Calculated properties

VTaC (P21/m), on the lattice of TiTaC
functional: DFT-PBEsol
electronic density of states near the Fermi level (within about 0.2 eV): 0.496 states/eV per atom
direction-averaged Drude plasma frequency: 2.421 eV
ρ × λ (directional average): 25.89 10⁻¹⁶ Ω m²

barium azide (BaN6) (Fddd, No. 70)
functional: DFT-PBEsol
remark: doubtful
hole effective mass (harmonic mean over directions): 4.045 m0

ZrTiSe6 (Pm, No. 6)
functional: DFT (LDA)
remark: doubtful: the gap is so narrow that the bands may be crossed or inverted
calculated bandgap: 0.1 eV

MgB2GeO6 (R-3, No. 148)
functional: HLE16
remark: doubtful
conduction-band effective mass: 1.34 m0

Si2Ge3 (R-3m, No. 166)
functional: GFN1-xTB (tight binding)
volume: 23 Å3/atom

WGe2 (P6222)
functional: CHGNet 0.3.0 (machine-learned potential)
lowest ω_opt(Γ) (< 0 if imaginary): -34.93 cm-1

double perovskite strontium aluminum tantalate
functional: HSE06+BSE
Eb (lowest direct exciton): 0.748 eV
n(589 nm) with excitonic effects: 2.138

CaPdTe (I4_1md, No. 109), using the SrPdTe cell parameters
functional: DFT-r2SCAN
calculated bandgap: 0.0 eV

Ga5P2As2Sb (I-4m2, No. 119)
functional: DFT-PBEsol
elastic modulus C13: 50.54 GPa
elastic modulus C33: 110.4 GPa
elastic modulus C44: 53.18 GPa
Poisson's ratio (Hill): 0.247
Vickers hardness predicted by an empirical model: 6.507 GPa
vL (polycrystal): 5.066 km s⁻¹

nickel carbide (Ni3C) (R-3c, No. 167), +2% (10-10) biaxial strain
functional: DFT (LDA)
volume: 9 Å3/atom

LiSr2CuBi2 (P-6m2, No. 187)
functional: DFT-HSE06
calculated minimum direct band gap: 0.416 eV
hole effective mass (harmonic mean over directions): 0.066 m0

Al2CS (P-4m2, No. 115)
functional: DFT-PBEsol
heat of formation: -0.5 eV/atom

BeMn3Te4 (P3m1, No. 156)
functional: MGGAC
remark: not the ground state
net magnetization: 1.9 μB/atom

NbP (Pnma), on the lattice of WP
functional: DFT-HSE06
remark: without LO-TO splitting
highest-frequency Γ mode without LO–TO splitting: 465 cm-1
measured: unstrained NbP (I41md): highest zone-centre phonon 391 cm⁻¹ (single crystal, Raman at room temperature)

Ta2AsP (Pmc2_1, No. 26)
functional: PET-OMAD-S (machine-learned potential)
remark: without LO-TO splitting
highest-frequency Γ mode without LO–TO splitting: 368 cm-1

Pd2RhAl3 (P-3m1, No. 164)
functional: DFT-HSE06
electronic density of states near the Fermi level (within about 0.4 eV): 0.356 states/eV per atom